When MgHfZn₄ (P6/mmm) is calculated with r2SCAN, the phonon contribution to the basal-plane electrical resistivity at 300 K is 11.38 μΩ·cm, the c-axis electron-phonon resistivity at 300 K is 10.44 μΩ·cm, the λ_e-ph is 0.277 and the mean free path of electrons at 300 K is 12.67 nm.

When ZnZr₆Sn (P6̄m2) is calculated with PBEsol (remark: doubtful), the phonon contribution to the basal-plane electrical resistivity at 300 K is 92.37 μΩ·cm, the c-axis electron-phonon resistivity at 300 K is 57.77 μΩ·cm, the λ_e-ph is 0.234 and the mean free path of electrons at 300 K is 6.314 nm.

We ran r2SCAN on Ba₂PdGe (R3m) and found that its phonon contribution to the basal-plane electrical resistivity at 300 K is 38.46 μΩ·cm, its c-axis electron-phonon resistivity at 300 K is 172.5 μΩ·cm, its λ_e-ph is 0.237 and its mean free path of electrons at 300 K is 8.521 nm.

We ran r2SCAN on Zr₃IrRhNiAl₃ (P6̄) and found that its phonon contribution to the basal-plane electrical resistivity at 300 K is 158.6 μΩ·cm, its c-axis electron-phonon resistivity at 300 K is 18.18 μΩ·cm, its λ_e-ph is 0.455 and its mean free path of electrons at 300 K is 4.725 nm.

When osmium monoboride (I4₁md) is calculated with PBEsol, the phonon contribution to the basal-plane electrical resistivity at 300 K is 21.33 μΩ·cm, the c-axis electron-phonon resistivity at 300 K is 19.78 μΩ·cm, the λ_e-ph is 0.521 and the mean free path of electrons at 300 K is 5.151 nm.

When Sc₂PdAu (P4/mmm) is calculated with r2SCAN, the phonon contribution to the basal-plane electrical resistivity at 300 K is 23.86 μΩ·cm, the c-axis electron-phonon resistivity at 300 K is 23.19 μΩ·cm, the λ_e-ph is 0.636 and the mean free path of electrons at 300 K is 3.834 nm.

We ran PBEsol on HfGe (P63/mmc) and found that its phonon contribution to the basal-plane electrical resistivity at 300 K is 19.54 μΩ·cm, its c-axis electron-phonon resistivity at 300 K is 12.96 μΩ·cm, its λ_e-ph is 0.101 and its mean free path of electrons at 300 K is 29.94 nm. Measurements on HfGe (Pnma) find a resistivity of 160 μΩ cm (polycrystal, 293 K, four-probe).

We ran PBEsol on Cu₂Sn (P4/nmm) and found that its phonon contribution to the basal-plane electrical resistivity at 300 K is 5.669 μΩ·cm, its c-axis electron-phonon resistivity at 300 K is 6.899 μΩ·cm, its λ_e-ph is 0.334 and its mean free path of electrons at 300 K is 14.43 nm.

We ran r2SCAN on YPdZnGe2 (I-4m2) and found that its phonon contribution to the basal-plane electrical resistivity at 300 K is 18.53 μΩ·cm, its c-axis electron-phonon resistivity at 300 K is 23.15 μΩ·cm, its λ_e-ph is 0.312 and its mean free path of electrons at 300 K is 11.63 nm.

We ran r2SCAN on ZrVAl₂ (P4/mmm) (cell parameters taken from TiVAl₂) (remark: doubtful) and found that its phonon contribution to the basal-plane electrical resistivity at 300 K is 16.00 μΩ·cm.

We ran r2SCAN on AgHfZn₄ (P6/mmm) (cell parameters taken from MgHfZn₄) and found that its phonon contribution to the basal-plane electrical resistivity at 300 K is 26.20 μΩ·cm, its c-axis electron-phonon resistivity at 300 K is 15.29 μΩ·cm, its λ_e-ph is 0.539 and its mean free path of electrons at 300 K is 6.136 nm.

We ran r2SCAN on MgLa₂Al₇ (P4̄m2) and found that its phonon contribution to the basal-plane electrical resistivity at 300 K is 43.23 μΩ·cm, its c-axis electron-phonon resistivity at 300 K is 31.84 μΩ·cm, its λ_e-ph is 0.527 and its mean free path of electrons at 300 K is 4.529 nm.

We ran r2SCAN on Hf4RhCd (P4/mmm) (on the lattice of Hf4RhIn) and found that its phonon contribution to the basal-plane electrical resistivity at 300 K is 25.91 μΩ·cm, its c-axis electron-phonon resistivity at 300 K is 81.83 μΩ·cm, its λ_e-ph is 0.420 and its mean free path of electrons at 300 K is 5.212 nm.

When Y₃PtZn₃Si₂ (P6̄2m) is calculated with r2SCAN, the phonon contribution to the basal-plane electrical resistivity at 300 K is 68.90 μΩ·cm, the c-axis electron-phonon resistivity at 300 K is 63.86 μΩ·cm, the λ_e-ph is 0.477 and the mean free path of electrons at 300 K is 4.358 nm.

When TiRhP (P-62m) is calculated with PBEsol (remark: doubtful), the phonon contribution to the basal-plane electrical resistivity at 300 K is 129.2 μΩ·cm, the c-axis electron-phonon resistivity at 300 K is 95.24 μΩ·cm, the λ_e-ph is 0.378 and the mean free path of electrons at 300 K is 3.018 nm.

When Pd₅CdP (P4/mmm) (cell parameters taken from Pd₅GaP) is calculated with r2SCAN, the phonon contribution to the basal-plane electrical resistivity at 300 K is 9.934 μΩ·cm, the c-axis electron-phonon resistivity at 300 K is 8.373 μΩ·cm, the λ_e-ph is 0.189 and the mean free path of electrons at 300 K is 17.16 nm.

When fcc calcium (+3% [111] uniaxial strain) is calculated with PBEsol, the phonon contribution to the basal-plane electrical resistivity at 300 K is 10.01 μΩ·cm, the c-axis electron-phonon resistivity at 300 K is 9.504 μΩ·cm, the λ_e-ph is 0.154 and the mean free path of electrons at 300 K is 15.44 nm. As measured, unstrained Ca (Fm-3m) has a resistivity of 3.45 μΩ cm (293 K, electrical conductivity). As measured, unstrained Ca (fcc, Fm-3m) has a resistivity of 3.43 μΩ cm.

We ran r2SCAN on ordered Ba₀.₅Ca₀.₅Si₂ (I4̄m2) and found that its phonon contribution to the basal-plane electrical resistivity at 300 K is 32.10 μΩ·cm, its c-axis electron-phonon resistivity at 300 K is 69.70 μΩ·cm, its λ_e-ph is 0.436 and its mean free path of electrons at 300 K is 6.737 nm.

When infinite-layer CaCuO₂ is calculated with r2SCAN, the phonon contribution to the basal-plane electrical resistivity at 300 K is 4.310 μΩ·cm, the c-axis electron-phonon resistivity at 300 K is 264.8 μΩ·cm, the λ_e-ph is 0.116 and the mean free path of electrons at 300 K is 31.68 nm.

When Ti₂Si (I4/mcm) is calculated with PBEsol, the phonon contribution to the basal-plane electrical resistivity at 300 K is 33.67 μΩ·cm, the c-axis electron-phonon resistivity at 300 K is 18.09 μΩ·cm, the λ_e-ph is 0.227 and the mean free path of electrons at 300 K is 8.170 nm.

We ran PBEsol on body-centered cubic potassium (under biaxial strain of +2% in the (001) plane, other dimensions fixed) and found that its phonon contribution to the basal-plane electrical resistivity at 300 K is 7.474 μΩ·cm, its c-axis electron-phonon resistivity at 300 K is 7.574 μΩ·cm, its λ_e-ph is 0.156 and its mean free path of electrons at 300 K is 30.07 nm. In experiments on unstrained K (Im-3m), the resistivity is 6.15 μΩ cm (273 K), the resistivity is 6.29 μΩ cm (273 K, printed as conductivity) and the electron–phonon coupling constant is 0.11 (point-contact (transport-like) lambda, free-electron model, point-contact spectroscopy).

We ran r2SCAN on IrCuMg₄ (P4/mmm) (cell parameters taken from IrCuIn₄) and found that its phonon contribution to the basal-plane electrical resistivity at 300 K is 7.312 μΩ·cm, its c-axis electron-phonon resistivity at 300 K is 7.659 μΩ·cm, its λ_e-ph is 0.216 and its mean free path of electrons at 300 K is 21.09 nm.

When Ta₃Zr₂CN₄ (P3m1) (cell parameters taken from Ta₃Nb₂CN₄) is calculated with r2SCAN, the phonon contribution to the basal-plane electrical resistivity at 300 K is 29.13 μΩ·cm, the λ_e-ph is 0.543 and the mean free path of electrons at 300 K is 3.693 nm.

When CaYPd₄Al₂ (P6̄m2) is calculated with r2SCAN, the phonon contribution to the basal-plane electrical resistivity at 300 K is 12.12 μΩ·cm, the c-axis electron-phonon resistivity at 300 K is 22.46 μΩ·cm, the λ_e-ph is 0.361 and the mean free path of electrons at 300 K is 8.941 nm.